First-principles data

[MACE-MPA-0 (machine-learned potential)] trigonal Nb2Ir3Ru3 (space group P-3m1, no. 164): mean atomic volume = 15.0 Å³ per atom
[hybrid DFT (HSE06)] tetragonal AuGa3As2Se2 (space group P-4m2, no. 115): mean atomic volume = 23.8 Å³ per atom
[DFT (r2SCAN)] tetragonal dibismuth tetroxide (BiO2) (space group I4_1/amd, no. 141): mean atomic volume = 17.6 Å³ per atom; vs experiment: BiO2 (P21/m): volume 23.80 Å³/atom (298 K, diffraction)
[hybrid DFT (HSE06)] cubic CoPt7 (space group Fm-3m, no. 225) (remark: doubtful): formation energy = -0.25 eV per atom
[DD-RSH-CAM+SOC] RuN3O3I (space group P63mc): calculated smallest direct gap = 3.353 eV
[r2SCAN+rVV10] LaPdCuZn (space group R3m), -1.5% biaxial strain in the (0001) plane: mean atomic volume = 19.5 Å³ per atom
[DFT (PBEsol)] CsH3Cu2S2O10 (space group C2/m): formation energy = -1.27 eV per atom
[hybrid DFT (HSE06)] tetragonal Sc5SbBi4 (space group I4/m, no. 87): DOS near E_F (about ±0.2 eV) = 0.120 states/eV per atom
[AM05] K2In2S3Te (space group C2): mean atomic volume = 32.3 Å³ per atom
[DFT (PBEsol)] tetragonal Ti8Pb (space group I4/mmm, no. 139): mean atomic volume = 17.3 Å³ per atom
[vdW-DF-C09] cubic Mo3IrN (space group Pm-3m, no. 221) (remark: doubtful: it includes the strain energy of another functional's geometry): formation energy = -0.39 eV per atom
[hybrid DFT (HSE06)] wurtz-stannite Cu2HgSiSe4: onset energy of strong light absorption (abs. coeff. 10/μm) = 2.217 eV, reflectance R at λ = 589 nm = 28.32 %, refractive index at a wavelength of 589 nm = 3.220, Im(ñ) at 589 nm = 0.398, refractive index at a wavelength of 193 nm = 2.258, Im(ñ) at 193 nm = 1.422
[DFT (r2SCAN)] rhombohedral Ta7Au6 (space group R-3m, no. 166): mean atomic volume = 17.8 Å³ per atom
[BLYP+D3(BJ)] orthorhombic Mg3SSeTe (space group Imm2, no. 44): effective mass of electrons = 0.23 m_e
[PET-OMat-S (machine-learned potential)] orthorhombic RhCu3Ag2 (space group Amm2, no. 38) (remark: without LO-TO splitting): top zone-centre optical mode = 214 cm^-1
[DFT (r2SCAN)] monoclinic Ba2MgAgAl4 (space group C2/m, no. 12), -1.6% axial strain in the [010] direction: DOS near E_F (about ±0.2 eV) = 0.581 states/eV per atom, strain energy per atom = 1.587 meV atom⁻¹, uniaxial stress (+ tensile, − compressive) = -1.138 GPa